Computed values

* tetragonal Hf2SnAs3 (hafnium tin arsenide) (P-4m2), at the lattice parameters of Hf2GeAs3: DFT-HSE06 density of states within about 0.2 eV of the Fermi level 0.214 states/eV per atom
* rhombohedral LiCaCl3 (lithium calcium chloride) (R3c): DFT-r2SCAN energy of formation -2.46 eV per atom
* cubic Zr3Te (zirconium telluride) (Pm-3m): DFT (LDA) density of states within about 0.2 eV of the Fermi level 1.177 states/eV per atom
* monoclinic Ga6Sb3Se2S (C2/m): HISS theoretical band gap 0.00 eV
* δ-hafnium(III) nitride, uniaxial [111] strain of -0.8%: DFT-PBEsol density of states within about 0.2 eV of the Fermi level 0.297 states/eV per atom, mean Fermi velocity 11.01 10⁵ m/s, Drude plasma energy (mean over directions) 9.293 eV, Drude plasma energy (in the basal plane) 9.308 eV, Drude plasma energy (along c) 9.262 eV, resistivity times mean free path, ρλ (mean over directions) 6.510 10⁻¹⁶ Ω m² [experimental value: HfN (Fm-3m): plasma energy = 8.09 eV (film, 295 K, Drude-Lorentz fit to published optical spectra), plasma energy = 7.3 eV (film, 295 K, Drude-Lorentz fit to published optical spectra)]
* orthorhombic MnCuPtAu intermetallic (Pmmm), at the lattice parameters of MnIrPtAu: PBEsol+DMFT largest lasting moment of a d shell in the paramagnet 4.026 μB, largest instantaneous moment of a d shell 4.105 μB
* orthorhombic Cs4Mg2Zn2As3P (Fmm2): PET-MAD-S 1.6 (machine-learned potential) (remark: without LO-TO splitting) top optical phonon 299 cm⁻¹
* rhombohedral Sc3Al2N5 (scandium aluminum nitride) (R-3m), +3% equibiaxial strain in (0001), other strain components zero: CHGNet 0.3.0+D3(BJ) (machine-learned potential) (remark: without LO-TO splitting) top optical phonon 649 cm⁻¹